First-principles data

PBEsol predicts that SrMg<sub>2</sub>Bi<sub>2</sub> [I4/mmm] (+2% equibiaxial strain in (001)) has a strain-induced change in total energy of 5.344 meV per atom and a mean in-plane normal stress in the tension-positive convention of 1.360 GPa. Experiment gives TmZn2 (Imma) a volume of 19.50 Å³/atom (diffraction). r2SCAN predicts that TmZn<sub>2</sub> [Imma] (remark: doubtful) has an atomic volume of 19.5 Å³/atom. PBEsol predicts that Al<sub>6</sub>P<sub>2</sub>AsSb<sub>3</sub> [P3m1] (-3% equibiaxial strain in (11-20)) has a strain-induced change in total energy of 17.58 meV per atom and a mean in-plane normal stress in the tension-positive convention of -3.578 GPa. MACE-MPA-0 (machine-learned potential) gives FeRhCoSi [F-43m] (uniaxial ε_[001] = +2%, ε<sub>⊥</sub> = 0) a lowest zone-center optical phonon frequency (negative if imaginary) of 161.8 1/cm. HSEsol predicts that BaAlSiN<sub>3</sub> [P2<sub>1</sub>] has a theoretical minimum direct band gap of 4.302 eV, a hole effective mass (harmonic mean over directions) of 0.901 m_e, a Hill-averaged shear modulus G<sub>H</sub> of 114.7 GPa, a modulus of elasticity (Hill average) of 281.8 GPa, a Poisson's ratio (Hill) of 0.229 and a polycrystalline P-wave velocity of 7.904 km s⁻¹. Experimentally, RuAs2 (Pnnm) has a volume of 16.61 Å³/atom (diffraction). LDA gives marcasite-type ruthenium diarsenide [Pnnm] an atomic volume of 16.2 Å³/atom. LAK predicts that SnGeSi4 [P3m1] (at 2 GPa) has a theoretical bandgap energy of 0.65 eV. r2SCAN+D3(BJ) gives ZrSn<sub>2</sub>S<sub>3</sub>Se<sub>3</sub> [P3m1] (same cell size and shape as ZrPt<sub>2</sub>S<sub>3</sub>Se<sub>3</sub>) a lowest zone-center optical phonon frequency (negative if imaginary) of 40.55 1/cm.